First-principles data

In1 Ir1 O6 Sr2 [C2/m]
functional: PBEsol
net spin moment: 0.20 μB per atom

lanthanum ferrite [R-3c], FM configuration
functional: HSE12s
net spin moment: 1.00 μB per atom
measured: LaFeO3 (orthorhombic perovskite, Pnma): saturation moment per atom = 0.0088 μB (single crystal, in a saturating field, weak ferromagnetic moment of canted antiferromagnet, bulk)

Fe4 Mn1 [C2/m]
functional: r2SCAN
net spin moment: 2.55 μB per atom

Fe1 In1 Mn6 O2 [Fm-3m], (001)-plane biaxial strain: -3.6%, cell clamped out of plane
functional: PBEsol
net spin moment: 1.80 μB per atom

CoPd4Zn [P4/mmm], at 3 GPa
functional: HSE06
net spin moment: 0.48 μB per atom

MnNiAl2 [P4/mmm]
functional: HSE06
net spin moment: 0.88 μB per atom
measured: Ni0.5Mn0.5Al (alloy, Pm-3m): saturation moment per atom = 0.385 μB (4 K, vibrating sample magnetometry)

B2 Fe5 Si1 [I4/mcm]
functional: r2SCAN
net spin moment: 1.41 μB per atom
measured: saturation moment per atom = 1.133 μB (tetragonal Cr5B3 type, ceramic, 5 K, SQUID magnetometry)

Al2 Fe1 Ir2 Mn1 Nb2 [P-4m2], (001)-plane biaxial strain: +1.5%, cell clamped out of plane
functional: MS1
net spin moment: 0.12 μB per atom

Co2 Cr1 Ga1 O6 [R3], (0001) biaxial strain, ε = +1.6%
functional: HSE03
net spin moment: 0.30 μB per atom

MgMnIr2 [R-3m]
functional: HSE12s
net spin moment: 0.00 μB per atom

Cu1 F6 Y1 [R-3]
functional: PBEsol+U
net spin moment: 0.25 μB per atom

rhenium hexafluoride [R-3], pressurized to 1 GPa
functional: LDA
net spin moment: 0.14 μB per atom

cesium nickel fluoride [Pm-3m]
functional: PBE0
net spin moment: 0.00 μB per atom
measured: CsNiF3 (phase not stated): saturation moment per atom = 0.12 μB (4.2 K, not the form ordering near 2.7 K)

Cr3SnO8 [P2]
functional: HSE06
net spin moment: 0.50 μB per atom

Co1 Fe5 Ge1 Mn1 [P2/m], (100) biaxial strain, ε = +3%
functional: BEEF-vdW
net spin moment: 2.02 μB per atom

Au1 Co1 In1 Pd1 [Pmmm]
functional: PBEsol
net spin moment: 0.27 μB per atom